Computed values

1. Cu3AsS4 (P-43m), biaxially strained by +2% in the (111) plane: SCAN calculated energy band gap 0.00 eV [lab value: unstrained Cu3AsS4 (Pmn21): band gap 1.24 eV]
2. In2RuAlO6 (R-3): hybrid DFT (HSE06) calculated energy band gap 1.45 eV
3. Ga3Al4P6As (R3m), biaxially strained by +3.6% in the (0001) plane: evGW0@PBEsol calculated energy band gap 1.75 eV
4. MgHg6S7 (R3m): hybrid DFT (HSE06) calculated energy band gap 0.73 eV
5. α-PbO2 (Pbcn), -2.4% uniaxial strain along [100]: LDA (VWN) calculated energy band gap 0.00 eV [lab value: unstrained PbO2 (β, P42/mnm): optical gap 1.7 eV]
6. SrBiFeNbO6 (R3), biaxially strained by -1.5% in the (0001) plane: DFT (r2SCAN) calculated energy band gap 0.35 eV
7. TaSb (P213): M06-SX calculated energy band gap 0.00 eV
8. Mg2CdCo4O7 (R3m): DFT-PBEsol calculated energy band gap 0.00 eV
9. IrAl8 (I4/mmm), -2.25% biaxial strain in the (110) plane, other dimensions held: hybrid DFT (HSE06) calculated energy band gap 0.00 eV
10. HfCr4In3 (P4/mmm): DFT (LDA) calculated energy band gap 0.00 eV
11. zinc(II) iodide (ZnI2) (R-3m): GW (G0W0@r2SCAN) calculated energy band gap 3.25 eV [lab value: ZnI2 (I41/acd): band gap 4.75 eV]
12. Mg4Hg4S7Se (P3m1): Hartree-Fock calculated energy band gap 7.69 eV